At the HSE level, RuBiO$_5$ (P1, No. 1) shows a calculated energy band gap of 1.07 eV. According to r²SCAN, BaCs$_4$I$_5$(101) (I4/m, No. 87) has a surface energy σ of 0.11 J m-2. At the r2SCAN+rVV10 level, In2Te2S (Imm2) shows a LTC in the direction of easiest heat flow at 300 K from the phonon Boltzmann equation at the r2SCAN level of 4.41 W/(m·K). At the linear response in r2SCAN level, La5Ru2 (C2/c) shows an electron-phonon coupling constant λ of 0.87. According to derived from AMSET without the carriers' screening of phonons (r2SCAN's bands fitted to HSE06's, with spin-orbit coupling), and from the phonons' Boltzmann equation (r2SCAN+rVV10), Zn$_4$SeS$_3$ (R3m, No. 160) has an n-type zT_max at 900 K with κ$_{lat}$ extrapolated from 300 K of 0.079. At the r²SCAN level, Dy$_2$PbO$_2$(101) (I4/mmm, No. 139) shows an electron work function of 2.38 eV. At the r2SCAN+rVV10 level, La3TeS2 (P-3m1) shows a mean atomic volume of 27.9 A^3/atom. At the r²SCAN level, the (110) surface of Y3AlS6 (Pnnm) shows a surface energy σ of 0.74 J m-2. According to r2SCAN+U with the gap of HSE06, with independent particles, CrTlO$_3$ (Pnma, No. 62) has a film k at 193 nm of 1.23 and a film refractive index at 193 nm of 2.27. According to r2SCAN+rVV10, spinel ZnIn2O4 (Fd-3m) (gap: own, wavelength: 589, thickness: 500) has a calculated absorption onset offset E$_{onset}$ − E$_g$ of 0.48 eV, a calculated Kane energy at the minimum direct band gap of 0.00 eV, an optical constant n at 589 nm of 2.20 and a birefringence Δn at 589 nm of 0.000. At the G₀W₀@r2SCAN level, cubic perovskite ZrBaO$_3$ shows an electron Fermi-surface complexity factor from one-shot GW of 2.3, a m$_e$* (G0W0, lightest direction) of 0.57 m_e, a G0W0 electron effective mass along the heaviest direction of 0.57 m_e, an assured electron Fermi-surface complexity factor N$_v$*K* at the G₀W₀ level of 2.3 and an assured m*$_{DOS}$,e (G₀W₀) of 0.99 m_e. At the r2SCAN+rVV10 level, CrAsS$_3$ (C2/m, No. 12) shows a highest magnetic moment on any atom of 2.71 Bohr magnetons, a magnetic polarization J of 0.33 T and a magnetic energy difference ΔE = E$_{other}$ − E$_{FM}$ (lowest-energy other order) of 2 meV per magnetic atom. At the r2SCAN+rVV10 with the gap of HSE06, with independent particles level, WTaAgO$_6$ (R3, No. 146) shows a film k at 633 nm of 0.00 and a film refractive index at 633 nm of 2.40. At the HSE level, Ga$_3$In$_2$P$_3$S$_3$ (Pmm2, No. 25) shows a highest zone-centre vibrational wavenumber from HSE06, excluding the LO shift of 393 cm-1, an integrated molar absorption coefficient of the strongest IR line at the HSE06 level of 653 km/mol per formula unit, a ΣI_IR/V (all modes, HSE06) of 14.35 km/mol per Å³ and a fraction of the total IR intensity in the strongest line (HSE06) of 18 %. At the r2SCAN+rVV10 level, orpiment (As$_2$S$_3$) shows an effective hole mass m$_h$* along the direction of largest mass of 5.98 m_e, a splitting between the top two valence bands at the VBM of 0.28 eV, a minimum splitting between the top two valence bands near the VBM of 0.10 eV and an absolute VBM offset between spin channels of 0.00 eV. At the r²SCAN level, c-BP shows a mean atomic volume of 11.7 A^3/atom. Measurements on it find a volume of 11.68 Å³/atom (diffraction).